| formula | space group | system | experiment | method | remark | result |
|---|---|---|---|---|---|---|
| VO | P4/nmm, #129 | +2.25% shear deformation between [100] and [001] | - | HSEsol | - | electronic density of states near the Fermi level (within about 0.2 eV) 0.413 states/eV per atom; mean carrier speed at the Fermi energy 4.209 10⁵ m/s; strain-induced change in total energy -6.052 meV per atom; shearing stress (τ) -6.840 GPa |
| Cs2MoO2S2 | C2/c | -1.2% biaxial strain in the (001) plane | - | r2SCAN | without LO-TO splitting | highest optical phonon frequency at Γ 885 cm⁻¹ |
| In3BN4 | P-43m | at 9 GPa | - | LDA | - | electronic density of states near the Fermi level (within about 0.2 eV) 0.024 states/eV per atom |
| Ba2Se3 | I41md, #109 | - | - | PBEsol | without LO-TO splitting | highest optical phonon frequency at Γ 251 cm⁻¹ |
| GaAl2BN4 | I-4, #82 | P = 6 GPa | - | HSE06 | - | calculated minimum direct energy gap 4.381 eV |
| Mn2CoGa | F-43m | - | saturation moment per atom 0.505 μB (polycrystal, SQUID magnetometry at 5 K in 5 T) | LAK | - | total magnetic moment per atom 1.99 Bohr magnetons per atom |
| Pd3Ag | Pm-3m | - | - | MACE-MPA-0 (machine-learned potential) | - | lowest zone-centre optic mode frequency (negative when imaginary) 122.4 cm⁻¹ |
| BeAg2SnTe3Se | P1, #1 | - | - | SCAN+rVV10 | doubtful: it includes the strain energy of another functional's geometry | formation enthalpy -0.22 eV/atom |
| Mg2Sc2Cu | I4/mmm, #139 | - | - | HSE06 | - | B_0 56 GPa |
| HfMoSi2C4 | P3m1, #156 | +2% biaxial strain in (0001), no Poisson relaxation | - | r2SCAN | - | lowest zone-centre optic mode frequency (negative when imaginary) 52.84 cm⁻¹ |
| Ca4AsP11 | P1, #1 | - | - | PET-OMat-S (machine-learned potential) | - | mean atomic volume 22.7 Å³ per atom |
| TaMo2SiC4 | P3m1 | - | - | r2SCAN | - | formation enthalpy 0.14 eV/atom |
| Ag2PdPt5 | Amm2 | - | - | HSE06 | - | formation enthalpy 0.02 eV/atom |
| ScInAl2N4 | P2/m | -1% biaxial strain in the (001) plane | - | r2SCAN | - | mean atomic volume 10.0 Å³ per atom |
| BaSr2NiSi2O8 | P-3m1 | - | - | PBEsol | - | formation enthalpy -2.72 eV/atom |
| AlGa3N3P | Cm, #8 | - | - | PBEsol | - | electronic density of states near the Fermi level (within about 0.2 eV) 0.034 states/eV per atom |
| InAlPSb | Pmc21 | - | - | HSE06 | - | calculated minimum direct energy gap 1.073 eV; direction-averaged hole mass m_h (harmonic mean) 0.281 m_e |
| In3As2Sb | Cmc21, #36 | - | - | HSE06 | - | calculated bandgap 0.18 eV |
| CsBeBrCl2 | Cc, #9 | [100] axis strained uniaxially by -2.4% | - | r2SCAN | without LO-TO splitting | highest optical phonon frequency at Γ 610 cm⁻¹ |
| HfTiBS | P-3m1, #164 | - | - | HSE06 | - | calculated bandgap 0.00 eV |
| Lu2CrAuC | P4/mmm, #123 | P = 4 GPa | - | PBEsol | - | mean atomic volume 16.7 Å³ per atom |
| TiZr2S2Se4 | C2/m, #12 | under biaxial strain of +0.75% in the (010) plane | - | rVV10 | - | lattice parameter a 13.74 Å; lattice constant b 3.702 Å; lattice parameter c 8.877 Å; density 4.649 g/cc; ⟨d_NN⟩ 2.595 Å; min. Zr–1NN distance 2.571 Å |
| K4NiSb2S8 | P-1, #2 | - | - | r2SCAN+rVV10 | - | calculated bandgap 1.24 eV |
| Hg2Mg4SeTe5 | P3m1 | +0.8% uniaxial strain along [11-20] | - | r2SCAN | - | strain-induced change in total energy 0.241 meV per atom; uniaxial stress (+ tensile, − compressive) 0.287 GPa |